We ran revPBE on ZnCuO₂ in Ima2, #46 (remark: doubtful) and found that its E_form is -0.90 eV atom⁻¹.
We ran r2SCAN on NiFe₂O₃ in C2/m, #12 and found that its net magnetization is 0.00 Bohr magnetons per atom.
When HfNbTa₄C₄ in C2/m, #12 is calculated with PET-OMat-S (machine-learned potential) (remark: without LO-TO splitting), the highest optical phonon frequency at Γ is 668 1/cm.
We ran PBEsol on Pt₂FeCrP₂ in P-62m, #189 (remark: doubtful: it includes the strain energy of another functional's geometry) and found that its E_form is -0.30 eV atom⁻¹.
We ran HSE06@PBE on InGa5N6 in R3 and found that its calculated Eg (direct) is 2.335 eV.
We ran PBE+D4 on Ag₄SrAsSb in R3m, #160 and found that its atomic volume is 21.8 Å³/atom.
When rhombohedral BiFeO3 in R3c (+0.75% biaxial strain in the (0001) plane) is calculated with SevenNet-l3i5 (machine-learned potential), the atomic volume is 13.1 Å³/atom. As measured, unstrained BiFeO3 (R3c) has a volume of 12.40 Å³/atom (10 K, diffraction).
We ran mBJ on Zn₂MgO₃ in Imm2, #44 and found that its average electron effective mass is 0.38 m₀.
We ran PBE+D3(BJ) on GeF₄ in I4/mmm, #139 (pressure: 2 GPa) and found that its mh* (harmonic average over directions) is 2.628 m₀.
We ran optB88-vdW on Ta₂CaPbO₆ in P4/mmm, #123 (pressure: 8 GPa) and found that its calculated Eg is 0.00 eV.
When Ag₂LiCl₆ in P321, #150 is calculated with PBEsol, the atomic volume is 21.3 Å³/atom.
We ran PBEsol on Sn₂P in I4₁/amd, #141 and found that its atomic volume is 22.8 Å³/atom.
When KNO₃ in R32, #155 is calculated with PBE, the energy per atom referenced to the Pnma structure is 24.47 meV atom⁻¹.
We ran PBE on Ga₄AlYN₆ in Cm, #8 and found that its mh* (harmonic average over directions) is 1.521 m₀.
We ran MS2 on a sheet of InGaS2 (remark: doubtful) and found that its CBM depth below vacuum is 3.97 eV.
When HfZr3O8 in P-42m (-3% biaxial strain in the (110) plane) is calculated with PBEsol (remark: doubtful), the average electron effective mass is 1.27 m₀.
We ran r2SCAN on Mn₂Au₂OF₆ in Fd-3m, #227 and found that its largest atomic spin magnetic moment is 4.220 Bohr magnetons.
When Ag2Sn3 in P-3m1 (-2% uniaxial strain along [11-20]) is calculated with vdW-DF, the density of states N(E) averaged over approximately EF ± 0.2 eV is 0.442 states/eV per atom.
We ran HSE06@PBE on MgGeO₂ in C2/m, #12 (pressure: 10 GPa) and found that its calculated Eg (direct) is 3.874 eV.
We ran PBEsol on a two-dimensional (2D) nanosheet of SnSeTe (remark: doubtful: it includes the strain energy of another functional's geometry) and found that its E_form is 0.04 eV atom⁻¹.
When LuAlO3 in R3m is calculated with PBE, the mass density is 7.114 g cm⁻³, the mean nearest-neighbor separation is 1.942 Å, the a is 3.383 Å, the c-axis length is 17.66 Å and the average of the 6 shortest interatomic distances from the Lu site is 2.236 Å. Experimentally, LuAlO3 (perovskite, Pnma) has a density of 8.3 g/cm³ (single crystal, Ce-activated).
We ran PBEsol on NiCo₂Ir in P4/mmm, #123 (remark: not the ground state) and found that its net magnetization is 0.92 Bohr magnetons per atom.
When TaSi₅C₂Ge₄ in Pm, #6 is calculated with PBEsol, the mass density is 5.489 g cm⁻³, the mean nearest-neighbor separation is 2.126 Å, the a is 6.931 Å, the unit cell dimension b is 3.024 Å, the c-axis length is 9.270 Å and the ∠(a, c) of the conventional cell is 98.05 deg.
We ran PBE+D3(BJ) on ReWS₄ in Cm, #8 and found that its density of states N(E) averaged over approximately EF ± 0.2 eV is 0.434 states/eV per atom.